formula, space group, theory, cell volume per atom [Å³/atom], measured
thallium trifluoride, "I4/mcm, No. 140", DFT-r2SCAN, 18.7, TlF3 (Pnma): volume = 12.40 Å³/atom (diffraction)
TlAuF4, "Immm, No. 71", DFT-r2SCAN, 16.8, -
Mn3SiO5, "C2/m, No. 12", r2SCAN+U, 13.7, -
potassium yttrium tetrafluoride, "P4/mmm, No. 123", r2SCAN+rVV10, 14.9, "KYF4 (P32): volume = 15.83 Å³/atom (293 K, diffraction)"